In the lab, C10H4N4S4 (P21/c) at ambient pressure shows a volume of 13.06 Å³/atom (291 K, diffraction). At the r²SCAN+D3(BJ) level, C$_{10}$H$_{4}$N$_{4}$S$_{4}$ (No. 14) (under 6 GPa pressure) shows a mean atomic volume of 10.4 Å³ per atom.

According to r²SCAN, MgY$_{2}$SiSe$_{6}$ (No. 148) has an enthalpy of formation of -1.35 eV per atom.

At the TPSS level, C$_{20}$H$_{17}$N$_{3}$O$_{3}$ (No. 1) (under 4 GPa pressure) (remark: doubtful) shows a hole effective mass (harmonic mean over directions) of 5.035 m₀.

As measured, unstrained DyCu2Si2 (I4/mmm) has an ordered moment of 8.3 μB (for Dy). At the PBEsol+SOC level, tetragonal DyCu2Si2 (dysprosium copper silicide) (I4/mmm) (under uniaxial strain of -1% in the [001] direction) shows a maximum atom-resolved spin moment of 4.564 Bohr magnetons.